Calculated properties

compound  symmetry  case  expt.  functional  remark  result
HgSO4  F-43m, No. 216  -  -  PBE+D3(BJ)  -  electron band mass 0.41 mₑ
HfZr2TaTe8  P2/m, No. 10  -  -  PBE+D3(BJ)  -  density of states within about 0.4 eV of the Fermi energy 0.426 states/eV per atom
NbMo3Se8  Pmm2, No. 25  uniaxial [001] strain of +3%  -  DFT-LDA  doubtful  density of states within about 0.4 eV of the Fermi energy 0.271 states/eV per atom
SrFeSiO2  P4/mmm  -  -  DFT (PBEsol)  -  crystallographic density D_x 4.711 g cm⁻³; mean nearest-neighbour (NN) spacing 2.231 angstrom; a-axis lattice constant 4.076 angstrom; c 4.318 angstrom; mean bond length between the Si site and its 2 nearest neighbours 2.159 angstrom
MnCoNi6  C2/m, No. 12  (001) in-plane biaxial strain of -0.5%  -  DFT (PBE)  -  a-axis lattice constant 7.884 angstrom; b lattice parameter 3.533 angstrom; c 7.127 angstrom; crystallographic density D_x 8.714 g cm⁻³; mean nearest-neighbour (NN) spacing 2.482 angstrom; minimum first-shell coordination distance d_min of Co 2.485 angstrom
WMo2N3  P-3m1, No. 164  (0001) in-plane biaxial strain of +3%  -  PET-OMAD-S (machine-learned potential)  -  elastic strain energy 31.34 meV atom⁻¹; direction-averaged in-plane stress σ_ip (positive for tension) 16.32 GPa
CuCo2Ni  Pmm2  -  -  DFT (PBE)  -  a-axis lattice constant 2.503 angstrom; b lattice parameter 4.130 angstrom; c 4.317 angstrom; crystallographic density D_x 8.935 g cm⁻³; mean nearest-neighbour (NN) spacing 2.484 angstrom; minimum first-shell coordination distance d_min of Ni 2.492 angstrom
merenskyite (PdTe2)  -  pressurized to 6 GPa  PdTe2 (P-3m1) at ambient pressure: band gap 0 eV (a metal, no gap)  rSCAN  -  theoretical band gap E_g 0.00 eV
In3B3N5P  P-6m2  -  -  rev-vdW-DF2  -  V/N 14.4 Å³ per atom
TaNb4N5  P-6m2, No. 187  (0001) in-plane biaxial strain of +0.5%  -  DFT (PBEsol)  -  strain perpendicular to the (0001) plane -0.182 %
TiNbC2  P4/mmm, No. 123  pressurized to 4.5 GPa  -  DFT (PBE)  -  a-axis lattice constant 3.108 angstrom; c 4.386 angstrom; crystallographic density D_x 6.459 g cm⁻³; mean nearest-neighbour (NN) spacing 2.193 angstrom; minimum first-shell coordination distance d_min of Nb 2.193 angstrom; maximum first-shell Nb–neighbour separation r_max 2.198 angstrom
Na5LiS6  Amm2  -  -  PET-MAD-S 1.6 (machine-learned potential)  -  lowest optical phonon frequency at Γ (imaginary shown as negative) 41.04 1/cm